compound & symmetry & system & functional & remark & result & experimental value \\
\hline
black P & Cmce & -2.25% uniaxial strain along [100] & r2SCAN+D3(BJ) & without LO-TO splitting & top optical phonon 496 cm-1 & unstrained P (orthorhombic A17 black phosphorus, Cmce): highest zone-centre phonon 467 cm⁻¹ (Raman) \\
Zr3Rh2PdAl3 & P-62m & - & BLYP & - & density of states within about 0.2 eV of the Fermi level 0.555 states/eV per atom & - \\
Pb$_2$HfSnO$_6$ & R3 & - & PBEsol & - & lowest optical phonon at the zone centre (negative if imaginary) 84.07 cm⁻¹; mean electronic relative permittivity 4.989; long-wavelength refractive index (mean over directions) 2.234; birefringence (extraordinary less ordinary index) -0.095 & - \\
HfTiN2O & I4mm & - & PBEsol & - & shear modulus (Hill average) 43.20 GPa; Young's modulus (Hill average) 119.4 GPa; elastic constant C11 207.5 GPa; elastic constant C12 156.9 GPa; elastic constant C13 129.3 GPa & - \\
Hf2Pb & Cmcm & - & r2SCAN & without LO-TO splitting & top optical phonon 156 cm-1 & - \\
Mg$_2$Zn$_4$Se$_4$STe & P1 & - & SCAN & doubtful: it includes the strain energy of another functional's geometry & energy of formation -0.96 eV/atom & - \\
YCo$_4$Sn & Cmmm & - & PET-OMat-S (machine-learned potential) & - & energy of formation -0.15 eV/atom & - \\
K$_2$TlTaSe$_4$ & I$\bar{4}$2m & - & MACE-MPA-0 (machine-learned potential) & - & elastic constant C11 32.38 GPa; elastic constant C12 7.91 GPa; elastic constant C13 6.60 GPa; elastic constant C33 33.89 GPa; elastic constant C44 -3.52 GPa & - \\
Ga$_2$AlPAs$_2$ & I$\bar{4}$m2 & +0.8% biaxial strain parallel to (001) & LDA & - & volume 21.7 Å³/atom & - \\
Nb4AuGaC2 & P-6m2 & - & PBEsol & - & bulk modulus 204 GPa & - \\
Ga$_3$Al$_2$Bi$_3$Sb$_2$ & C2 & +2.4% biaxial strain parallel to (001) & SevenNet-l3i5 (machine-learned potential) & without LO-TO splitting & top optical phonon 221 cm-1 & - \\
MgCd3S2Se2 & R3m & - & DSH & - & computed band gap 1.23 eV & - \\